1. YNiGa2(001) surface in Cmcm, no. 63, 13.1 Å film: SOGGA mean density of states in a window of roughly ±0.2 eV centred on E_F 0.683 states/eV per atom
2. Hf4ZrCu(101) surface in P4/mmm, no. 123, 12.1 Å film: r2SCAN meta-GGA avg. NN distance r_NN 2.904 Å, slab thickness between the outermost nuclei 10.98 Å, shortest interatomic distance 2.742 Å
3. RuAl2 in Fddd: DFT (PBEsol) formation enthalpy -0.68 eV per atom
4. scheelite-type strontium molybdate in I4_1/a, no. 88, substitutional potassium impurity at the strontium site (K(Sr)), 1 in 8: HSE06 hybrid DFT calculated largest energy gap near the Fermi level 4.971 eV, calculated electronic gap between occupied and empty levels 0.000 eV, total spin magnetic moment of the cell 1 μB, largest local spin magnetic moment μ_spin 0.104 μB
5. SnS (tin monosulfide) in Cmc2_1, no. 36, nanosheet, 2 layers: HISS calculated band gap E_g 2.18 eV; vs experiment: SnS (orthorhombic monolayer, Pnma): optical gap = 1.4 eV (monolayer, UV-visible absorption)
6. NbNiSi in P4/nmm, no. 129, substitutional gallium impurity at the silicon site (Ga(Si)), 1 in 8: DFT (PBEsol) mean density of states in a window of roughly ±0.4 eV centred on E_F 0.699 states/eV per atom
7. LaIr2B2C(100) surface in I4/mmm, no. 139, 5.8 Å film: v2-sregTM mean density of states in a window of roughly ±0.2 eV centred on E_F 0.402 states/eV per atom
8. In7GaSe8 in R3m, no. 160, nanosheet, 1 layer: HSE06+D3 (remark: doubtful) ionization energy 6.46 eV